DFT results

* MgPbHg$_2$S$_4$ [Cm]: HSE06 average volume per atom 27 Å³ per atom
* RbC$_2$N$_2$Br [C2/m]: PET-MAD-S 1.6 (machine-learned potential) enthalpy of formation 0.0 eV/atom
* Y$_2$TeSeF$_2$ [C2/m]: PBEsol (remark: doubtful) mean clamped-ion dielectric constant 7.014, static refractive index n(0) averaged over directions 2.648
* Ta2WVP4 [P-6m2]: vdW-DF2 theoretical bandgap energy 0.0 eV
* potassium hexabromotellurate [I4/m], same cell size and shape as Rb$_2$TeBr$_6$: HSE06 theoretical bandgap energy 3.0 eV [experimental value: unstrained K2TeBr6 (P21/c): optical gap 2.17 eV (optical)]
* CaCdSi [F$\bar{4}$3m]: PBEsol average volume per atom 24 Å³ per atom
* HfMoP [P$\bar{6}$2m]: HSE06 D(E) averaged from about 0.2 eV below to about 0.2 eV above E$_F$ 0.273 states/eV per atom
* Ba3OS2 [P-3m1], +2.4% uniaxial strain along [1-100]: LAK E(ε) − E(0) 2.095 meV/atom, uniaxial tensile stress (negative in compression) 1.037 GPa
* ScAgTe$_2$ [P$\bar{4}$2$_1$m]: r²SCAN G$_{VRH}$ 23.36 GPa, modulus of elasticity (Hill average) 60.84 GPa, C$_{11}$ 72.61 GPa, C$_{12}$ 36.11 GPa, C$_{13}$ 43.63 GPa
* SrLa2Te2F4 [I4/mmm], on the lattice of SrLa2Se2F4: HSE06 theoretical bandgap energy 1.0 eV
* Sr$_2$Mn$_3$As$_2$O$_2$ [I$\bar{4}$m2]: PBEsol theoretical bandgap energy 0.0 eV
* ordered Mg$_{0.5}$Cd$_{0.5}$S [P3m1]: LAK enthalpy of formation -1.3 eV/atom
* FeCoSnSi$_3$ [C2]: PBEsol average distance from Sn to its 15 nearest neighbors 2.851 Å, average distance from Si to its 15 nearest neighbors 2.841 Å
* W$_2$NbSb [P4$_2$/mmc]: PET-MAD-S 1.6 (machine-learned potential) lowest zone-centre optic mode frequency (negative when imaginary) 71.57 cm-1
* Ga$_4$GeSb$_2$Te [I$\bar{4}$2m]: HSE06 theoretical E$_g$^dir 0.817 eV, hole eff. mass (directional harmonic avg.) 0.101 m₀
* KAuCl₂ [P6₃/mmc, No. 194]: HSE06 (remark: without LO-TO splitting) maximum zone-center phonon frequency (no LO-TO splitting) 352 cm-1
* Ag$_2$B$_2$TeS$_2$Se [C2]: PBEsol mean clamped-ion dielectric constant 10.21, static refractive index n(0) averaged over directions 3.195
* Cs2CdS2 [Ibam]: LDA enthalpy of formation -1.1 eV/atom
* WPd$_3$ [I4/mmm], +2% uniaxial deformation along [110]: SCAN D(E) averaged from about 0.2 eV below to about 0.2 eV above E$_F$ 0.612 states/eV per atom, average v$_F$ 4.244 10⁵ m/s
* Cd$_3$In$_2$GaP$_3$Se$_3$ [Cm]: r²SCAN average volume per atom 26 Å³ per atom
* Sn5Ge2Si3 [Imm2], -2.4% biaxial strain in the (100) plane: LDA average volume per atom 26 Å³ per atom
* rocksalt zinc selenide, +2% biaxial strain parallel to (001): TPSS D(E) averaged from about 0.2 eV below to about 0.2 eV above E$_F$ 0.325 states/eV per atom, average v$_F$ 4.323 10⁵ m/s, E(ε) − E(0) 1.931 meV/atom, mean in-plane normal stress in the tension-positive convention 2.570 GPa
* Pt7Cu [Fm-3m]: WC (remark: doubtful) D(E) averaged from about 0.2 eV below to about 0.2 eV above E$_F$ 1.290 states/eV per atom
* GeSi$_8$C [R3m]: HSE06 D(E) averaged from about 0.2 eV below to about 0.2 eV above E$_F$ 0.020 states/eV per atom
* KLaTi$_2$O$_6$ [Imm2]: PBEsol+U (remark: doubtful) hole eff. mass (directional harmonic avg.) 1.909 m₀
* YPt$_2$Ag$_3$ [Imm2]: MACE-MPA-0 (machine-learned potential) lowest zone-centre optic mode frequency (negative when imaginary) 31.18 cm-1
* RbAuSe [Cmcm], same cell size and shape as CsAuSe: WC theoretical E$_g$^dir 1.852 eV
* CsCl-type ruthenium aluminide, -4.5% uniaxial deformation along [111]: CHGNet 0.3.0 (machine-learned potential) lowest zone-centre optic mode frequency (negative when imaginary) 152.0 cm-1
* In$_4$GaBAs$_6$ [C222]: PET-OMat-S (machine-learned potential) average volume per atom 26 Å³ per atom
* Rb$_2$Na$_2$MgZn$_3$P$_4$ [Fmm2]: PET-OMAD-S (machine-learned potential) average volume per atom 23 Å³ per atom
* γ-GeSe [P63mc]: rVV10 enthalpy of formation -0.3 eV/atom [experimental value: GeSe (Pnma): formation enthalpy -50.3 kJ/mol (298.15 K, fluorine combustion calorimetry)]
* TiWSi$_2$ [Pmn2$_1$]: SevenNet-0 (machine-learned potential) K$_0$ 180 GPa